| compound | space group | case | theory | remark | result | lab value |
|---|---|---|---|---|---|---|
| ScB3N4 | No. 215 | ordered variant in P-42m | HSE | - | onset of strong absorption (10 per μm) 4.944 eV; reflectance at 589 nm 15.80 %; refractive index at 589 nm 2.319; extinction coefficient at 589 nm 0.000; refractive index at 193 nm 3.267 | - |
| Cs2LiGaF6 | Fm-3m | - | DFT-LDA | - | volume 14 Å³ per atom | Cs2LiGaF6 (P-3m1): volume 17.20 Å³/atom (diffraction) |
| RbMgCrCl6 | P312 | - | GGA-PBEsol | - | theoretical band gap 1.9 eV | - |
| Nb3GaC2 | No. 194 | - | GGA-PBEsol | - | elastic constant C33 355.6 GPa; elastic constant C44 156.4 GPa; Poisson's ratio (Hill average) 0.234; longitudinal speed of sound in a polycrystal 7.233 km/s; transverse speed of sound in a polycrystal 4.264 km/s; elastic Debye temperature 597.0 K | - |
| C16H8N2 | No. 2 | under 2 GPa pressure | SCC-DFTB+LJ (tight binding) | doubtful | electron effective mass 7.05 electron masses | - |
| ordered Hf0.5Zr0.5Ni2 | No. 164 | - | MACE-MPA-0 (machine-learned potential) | - | formation energy -0.4 eV per atom | - |
| Mg4Sn3 | No. 71 | - | HSE | - | formation energy -0.1 eV per atom | - |
| NbNiSi3 | No. 65 | uniaxially strained by +0.8% along [001] | HSE | - | density of states within about 0.2 eV of the Fermi level 0.400 states/eV per atom; energy relative to the unstrained cell 0.610 meV/atom; uniaxial stress, positive in tension 1.804 GPa | - |
| Ca2CrP3 | No. 2 | biaxially strained by -3% in the (001) plane | HSE | - | theoretical band gap 0.0 eV | - |
| IrN2 | P21/c | -0.75% biaxial strain in the (100) plane | HSE | - | longest distance from Ir to its first shell of neighbours 2.094 Å; strain normal to the (100) plane 0.281 % | - |
| TiAgZn2 | No. 225 | - | GGA-PBEsol | - | bulk modulus 123 GPa | - |
| MnTiCl6 | R-3 | - | HSE | - | theoretical band gap 2.8 eV | - |
| MnAgTl2Te4 | No. 121 | - | GGA-PBEsol | - | magnetic moment 0.5 μB per atom | - |
| ordered Zr1.5Ti0.5HfGe2 | No. 38 | - | GGA-PBEsol | - | density of states within about 0.2 eV of the Fermi level 0.779 states/eV per atom | - |
| ScZr5Co6 | Immm | no spin | mBEEF | doubtful: it includes the strain energy of another functional's geometry | energy relative to the ferromagnetic start 388.7 meV per Co atom | - |
| MgTi3Cu4 | No. 166 | - | GGA-PBEsol | - | formation energy -0.1 eV per atom | - |
| Sb2AsS2 | No. 12 | - | r²SCAN+D3(BJ) | - | formation energy -0.3 eV per atom | - |
| indium(III) arsenide | No. 187 | - | mBEEF | - | volume 22 Å³ per atom | InAs (F-43m): volume 27.79 Å³/atom (diffraction) |
| CaCu2As2 | P4/nmm | - | r²SCAN+rVV10 | doubtful: it includes the strain energy of another functional's geometry | formation energy -0.6 eV per atom | - |
| P | R-3m | - | SCAN+rVV10 | - | electron effective mass 0.45 electron masses | P (black phosphorus, Cmce): electron mass 0.33 m_e (single crystal, cyclotron mass, field perpendicular to ac plane, 10.4 meV, cyclotron resonance) |
| Mg3Y4Ga | P4/mmm | +1.5% biaxial strain in the (001) plane | GGA-PBEsol | - | volume 25 Å³ per atom | - |
| PtTa2Te6 | No. 12 | under 1 GPa pressure | HSE06+D3(BJ) | - | theoretical band gap 0.0 eV | - |
| Pb4TaNbO9 | No. 158 | - | MACE-MPA-0 (machine-learned potential) | - | bulk modulus 46 GPa | - |
| FeCuO3 | No. 148 | - | PET-OMat-S (machine-learned potential) | - | shear modulus (Hill average) 75.11 GPa; Young's modulus (Hill average) 197.1 GPa; elastic constant C11 283.7 GPa; elastic constant C12 139.9 GPa; elastic constant C13 120.5 GPa; elastic constant C33 250.2 GPa | - |